Q: What does PBE give for rutile-type ZrO2 in P42/mnm?
A: The cell volume per atom is 13.0 A^3/atom.
Experimentally, ZrO2 (P21/c) has a volume of 11.70 Å³/atom (diffraction).

Q: What does PET-MAD-S 1.6 (machine-learned potential) give for Ca1 Cl1 N1 Sn1 in #160?
A: The G_H is 14.56 GPa, the E_VRH is 37.68 GPa, the c11 is 89.74 GPa, the c12 is 42.92 GPa, the c13 is 7.76 GPa and the c33 is 31.05 GPa.

Q: What does PBEsol give for Rb2PbCdBr6 in P4/mmm?
A: The CBM effective mass is 0.32 m₀.

Q: What does PBE give for Ga1 N1 O4 in #82 (remark: doubtful)?
A: The harmonic average of the effective mass of holes over crystal directions is 2.924 m₀.

Task: estimate the GFN1-xTB (tight binding) result for Ge1 Si3 in #10 (biaxially strained by +2.4% in the (001) plane, cell otherwise fixed).
Answer: strain energy 14.35 meV atom⁻¹ and ⟨σ_∥⟩ (tension positive) 3.922 GPa

Q: What does revTPSS give for wurtzite beryllium selenide in #186?
A: The cell volume per atom is 17.2 A^3/atom.

Task: estimate the LAK result for FeCl2 in P42/mnm (-2.4% biaxial strain in the (001) plane) (remark: not the ground state).
Answer: D(E) averaged from about 0.2 eV below to about 0.2 eV above E_F 1.212 states/eV per atom, electron spin polarization in an energy window around E_F -100 % and maximum local spin moment 3.657 μB
When unstrained FeCl2 (hexagonal, R-3m) is measured, the ordered moment is 4.4 μB (for Fe, neutron diffraction).

Q: What does PET-OMat-S (machine-learned potential) give for Hf2Zr3N5 in C2/m (+2.4% biaxial strain in the (010) plane, other dimensions held)?
A: The strain energy is 22.57 meV atom⁻¹ and the ⟨σ_∥⟩ (tension positive) is 12.04 GPa.

Q: What does PBE give for CaMgHf2P4 in P4/mmm (remark: without LO-TO splitting)?
A: The maximum zone-center phonon frequency (no LO-TO splitting) is 399 cm⁻¹.

Task: estimate the WC result for CaInCo2Al8 in Cmmm.
Answer: calculated electronic band gap 0.00 eV

Task: estimate the HSE03 result for Hg1 Se1 Te3 Zn3 in #156 (at p = 3 GPa).
Answer: calculated electronic band gap 0.66 eV

Q: What does PBEsol give for As2 Mg1 O7 Zn1 in #5?
A: The cell volume per atom is 11.8 A^3/atom.

Task: estimate the PBE result for As1 In2 Sb1 in #156 (biaxially strained by +3% in the (0001) plane, cell otherwise fixed) (remark: without LO-TO splitting).
Answer: maximum zone-center phonon frequency (no LO-TO splitting) 182 cm⁻¹

Task: estimate the MACE-MPA-0+D3(BJ) (machine-learned potential) result for Cd4 Se4 Te1 Zn1 in #160 (uniaxial strain ∥ [0001]: +1%).
Answer: cell volume per atom 28.9 A^3/atom

Q: What does vdW-DF2 give for Ge4 S3 Se1 in #8 (remark: doubtful: it includes the strain energy of another functional's geometry)?
A: The ΔE relative to the R3m configuration is 1.430 meV atom⁻¹.

Q: What does PBE+U give for Sr2Gd2Pd5P5 in Cmcm?
A: The heat of formation is -1.03 eV per atom.

Task: estimate the PBEsol result for corundum V2O3 in R-3c (+2.4% uniaxial strain along [0001], other dimensions held).
Answer: maximum local spin moment 0.815 μB, strain energy 7.176 meV atom⁻¹ and uniaxial stress σ (positive in tension) 10.08 GPa
Experimentally, unstrained V2O3 (R-3c) has an ordered moment of 1.2 μB (for V).

Q: What does MACE-MPA-0 (machine-learned potential) give for Cu1 La2 S6 Ti1 in #225?
A: The cell volume per atom is 20.9 A^3/atom.

Task: estimate the LDA result for BaTaO3 in Pm-3m.
Answer: cell volume per atom 13.2 A^3/atom

Task: estimate the r2SCAN result for In2Al3P2As3 in R3m.
Answer: calculated direct band gap 1.367 eV

Task: estimate the AM05 result for CuSiSb2 in P4/mmm.
Answer: D(E) averaged from about 0.2 eV below to about 0.2 eV above E_F 0.498 states/eV per atom

Q: What does rev-vdW-DF2 give for Al2 B1 Ga1 N4 in #25 (at p = 4 GPa)?
A: The calculated electronic band gap is 1.83 eV.

Task: estimate the PBE result for Ge1 Si1 in #166 (+2% (10-10) biaxial strain).
Answer: (10-10) out-of-plane strain -0.889 %

Task: estimate the SevenNet-0 (machine-learned potential) result for Mg2CdWO6 in Imm2 (remark: without LO-TO splitting).
Answer: maximum zone-center phonon frequency (no LO-TO splitting) 808 cm⁻¹